Q: What does PBEsol give for HfLi2K2Te4 in C2/m?
A: The lowest optical phonon at the zone centre (negative if imaginary) is 41.41 cm⁻¹.

Q: What does r2SCAN give for Ru6TaTi5 in Cmmm (-3% biaxial strain parallel to (100))?
A: The volume is 14 Å³/atom.

Q: What does AM05 give for ordered Ba0.5Ca0.5Ta0.5Nb0.5O3 in F-43m (under uniaxial strain of +2% in the [001] direction)?
A: The density of states within about 0.2 eV of the Fermi level is 0.260 states/eV per atom.

Q: What does HSE06+D3 give for lanthanum oxybromide in P4/nmm?
A: The computed smallest direct gap is 5.299 eV and the hole mass (harmonic mean over directions) is 0.729 m_e.
In the lab, it shows a band gap of 5.35 eV (powder, diffuse reflectance).

Task: estimate the PBEsol result for MoLi3O3Cl3 in R3.
Answer: formation energy -1.8 eV/atom

Q: What does LDA+U give for Zn3Cd3Se5Te in P3m1?
A: The electron effective mass is 0.07 m_e.

Q: What does HSE06 give for scandium tantalate in P1?
A: The formation energy is -3.3 eV/atom.

Task: estimate the rev-vdW-DF2 result for BiSc3N in Pm-3m.
Answer: Poisson's ratio (Hill average) 0.321, longitudinal speed of sound in a polycrystal 4.901 km/s, transverse speed of sound in a polycrystal 2.518 km/s and elastic Debye temperature 319.5 K

Q: What does AM05 give for AlAuV4B2 in P-6m2 (in the V4AuAlC2 lattice)?
A: The density of states within about 0.2 eV of the Fermi level is 0.435 states/eV per atom.

Q: What does r²SCAN+D3(BJ) give for InGaAl4Se6 in Cm (+3.38% shear strain between [010] and [001])?
A: The computed band gap is 1.9 eV.

Task: estimate the PBEsol+DMFT result for RhRbS2 in R-3m.
Answer: largest lasting moment of a d shell in the paramagnet 0.033 μB and largest instantaneous moment of a d shell 1.163 μB

Q: What does GFN1-xTB (tight binding) give for Mo3S3Se2Te in P3m1 (remark: doubtful: it relaxed to a cell whose proportions differ from the given one's by over 8%)?
A: The computed smallest direct gap is 0.374 eV.

Q: What does PBEsol+DMFT give for ordered Ta0.5Nb0.5W3 in P4/mmm?
A: The largest lasting moment of a d shell in the paramagnet is 0.000 μB, the largest instantaneous moment of a d shell is 1.692 μB and the mass enhancement of the quasiparticles is 1.007.

Task: estimate the LDA result for K2NiF4-type calcium orthogermanate (+1.5% biaxial strain parallel to (001)).
Answer: computed band gap 3.2 eV

Q: What does PBEsol give for CoMo4Nb in F-43m (in the NbFe4Co lattice)?
A: The mean distance to the nearest neighbour is 2.446 Å and the mean distance from the Mo site to its 6 nearest neighbours is 2.318 Å.

Q: What does r²SCAN+D3(BJ) give for copper metasilicate in Pmma (-2.4% biaxial strain parallel to (001)) (remark: not the ground state)?
A: The largest spin moment on one atom is 0.691 μB and the mean in-plane stress, positive in tension is -4.755 GPa.

Task: estimate the r²SCAN+rVV10+SOC result for SnAt2 in R-3m (remark: doubtful: it includes the strain energy of another functional's geometry).
Answer: formation energy -0.3 eV/atom

Q: What does r2SCAN give for VTlAgF6 in F-43m (-1.5% biaxial strain parallel to (111))?
A: The lattice constant a is 8.498 Å, the density is 5.170 g/cm³, the mean distance to the nearest neighbour is 2.039 Å, the shortest distance from V to its first shell of neighbours is 1.852 Å, the longest distance from V to its first shell of neighbours is 1.859 Å and the strain normal to the (111) plane is 2.545 %.

Task: estimate the PBEsol result for ordered Mg0.125Zn0.875S0.875Se0.125 in P3m1.
Answer: onset of strong absorption (10 per μm) 3.437 eV, reflectance at 589 nm 21.82 %, refractive index at 589 nm 2.751, extinction coefficient at 589 nm 0.070, refractive index at 193 nm 2.251 and extinction coefficient at 193 nm 2.192

Q: What does r2SCAN give for magnesium metavanadate in P-31m (remark: doubtful)?
A: The electron effective mass is 3.74 m_e.

Task: estimate the rVV10 result for NpRu2 in Fd-3m (remark: doubtful).
Answer: magnetic moment 0.9 μB/atom

Task: estimate the HSE06 result for GaRuMn2N in P4/mmm.
Answer: magnetic moment 1.4 μB/atom

Task: estimate the r2SCAN result for SnNiLa in P6_3/mmc (remark: doubtful: it relaxed to a cell whose proportions differ from the given one's by over 8%).
Answer: computed band gap 0.0 eV
Measurements on SnNiLa (Pnma) find a band gap of 0 eV (a metal, no gap).

Task: estimate the PBEsol result for AuPd4 in Immm.
Answer: formation energy 0.0 eV/atom